Computed values

| Formula | Space group | Case | Functional | Remark | Result | measured |
|---|---|---|---|---|---|---|
| face-centered cubic Pd | - | neutral nitrogen in an interstitial position (N$_{i}$), 27-atom cell, chemical potentials of the pure elements | SevenNet-0 (machine-learned potential) | - | energy of formation 1.41 eV | - |
| ordered Al$_{0.25}$Ga$_{0.75}$As$_{0.25}$P$_{0.75}$ | #160 | - | GFN1-xTB (tight binding) | - | alloy formation enthalpy from the P-43m parent compounds AlGa$_3$P$_4$ and AlGa$_3$As$_4$ -17.67 meV atom⁻¹ | - |
| Mg2ZnO3 | Immm | (010) surface, 4.2 Å film | PET-OMAD-S (machine-learned potential) | - | surface energy γ 0.90 J m⁻² | - |
| alpha-cristobalite SiO2 | P41212 | (001) surface, 5.3 Å film | WC | - | electron affinity χ 4.08 eV | SiO2 (phase not stated): electron affinity 0.9 eV |
| CdTi$_2$ | #139 | (110) facet, film thickness 10.1 Å | LDA | - | N(E) within ~0.2 eV of E$_F$ 1.504 states/eV per atom | - |
| Mg$_2$Zn | #189 | (10-10) facet, film thickness 9.3 Å | PBE | - | mean distance to the closest neighbouring atom 2.801 angstrom; slab thickness between the outermost nuclei 7.873 angstrom; closest atom–atom distance 2.716 angstrom | - |
| ordered CuGa$_{0.5}$Al$_{0.5}$O$_2$ | #164 | (11-20) facet, film thickness 4.4 Å | PBEsol | doubtful: it includes the strain energy of another functional's geometry | surface energy γ 1.59 J m⁻² | - |
| ScAlN2 | P3m1 | - | MACE-MPA-0 (machine-learned potential) | - | mean atomic volume 12.4 A^3/atom | - |
| AlCu$_3$ | #59 | - | EAM (force field) | doubtful: it relaxed to a cell whose proportions differ from the given one's by over 8% | mean atomic volume 11.7 A^3/atom | - |
| Al$_7$As$_5$P$_2$ | #160 | germanium substituting for arsenic (Ge$_{As}$) (site 4 of 5), 1 out of 15 | r2SCAN | doubtful: the moment doesn't fit the electron count, so bands are partly filled on this k-mesh | total spin magnetic moment of the cell 0.556 Bohr magnetons; largest local spin magnetic moment μ$_{spin}$ 0.070 Bohr magnetons | - |
| ordered Ta$_{0.25}$Nb$_{0.75}$As$_{0.25}$P$_{0.75}$ | #25 | - | PBEsol | - | N(E) within ~0.4 eV of E$_F$ 0.238 states/eV per atom | - |
| alpha-GeSe | #62 | - | HSE06@PBE | - | calculated bandgap 1.15 eV | band gap 1.1 eV (orthorhombic distorted rocksalt) |
| zinc-blende CSn | - | - | HSE06@PBE | - | calculated direct band gap 1.539 eV | - |
| ordered Hf$_{0.5}$Ti$_{0.5}$GeSi | #5 | (100) facet, film thickness 4.3 Å | PBEsol | - | N(E) within ~0.2 eV of E$_F$ 0.621 states/eV per atom | - |
| N$_7$Sc$_4$Y$_3$ | #160 | zirconium substituting for yttrium (Zr$_{Y}$) (site 3 of 3), 1 out of 9 | PET-OMat-S (machine-learned potential) | - | energy of substitution -0.87 eV | - |
| vacancy-ordered double perovskite Cl$_6$Rb$_2$W | #225 | - | PBEsol | - | mean atomic volume 26.5 A^3/atom | volume 27.42 Å³/atom (293 K, diffraction) |